{"compound": "hexagonal InCuGa₂O₄", "space_group": "P6̄m2", "system": "neutral oxygen interstitial (Oᵢ), 32 atoms per supercell", "method": "PBEsol", "computed gap between filled and empty levels [eV]": 0.000}
{"compound": "Na4MgTe2BrCl", "space_group": "I4mm", "method": "PBE", "energy of formation [eV/atom]": -1.14}
{"compound": "NiAs-type molybdenum mononitride (101̄0)", "system": "film thickness 10.0 Å", "measured": "MoN (phase not stated): work function = 5.33 eV (capacitor top electrode material)", "method": "LDA", "work function [eV]": 4.50}
{"compound": "trigonal SbTe", "space_group": "P3̄m1", "method": "LDA", "computed gap between filled and empty levels [eV]": 0.000}
{"compound": "boron subarsenide (B₆As)", "measured": "band gap = 3.47 eV (0 K, photoluminescence at 8-294 K)", "method": "revTPSS", "computed widest gap near the Fermi level [eV]": 2.659, "computed gap between filled and empty levels [eV]": 2.659}
{"compound": "monoclinic HfNb₃Ti₂C₆", "space_group": "C2/m", "method": "LDA", "remark": "doubtful: it includes the strain energy of another functional's geometry", "energy of formation [eV/atom]": -0.81}
{"compound": "ZrPtS2Se2", "space_group": "Pm", "system": "sheet, 2 layers", "method": "LDA", "computed band gap [eV]": 0.50}
{"compound": "HfO2", "space_group": "Pca21", "system": "(100) surface, 7.9 Å film", "measured": "HfO2 (phase not stated): electron affinity = 2.7 eV", "method": "HSE06@PBE", "electron affinity [eV]": 2.45}
{"compound": "cubic ordered AlAs₀.₇₅P₀.₂₅", "space_group": "P4̄3m", "method": "WC", "computed widest gap near the Fermi level [eV]": 1.247, "computed gap between filled and empty levels [eV]": 1.247}
{"compound": "thortveitite-type scandium disilicate (110)", "system": "film thickness 15.2 Å", "method": "PBEsol", "computed smallest direct gap [eV]": 4.168}
{"compound": "monoclinic PbSiGe₁₈", "space_group": "Pm", "method": "PBEsol", "volume [Å³/atom]": 23.5}
{"compound": "orthorhombic Ge₂N₂O (010)", "space_group": "Cmc2₁", "system": "film thickness 11.7 Å", "method": "HSE06@PBE", "ionization energy [eV]": 7.52}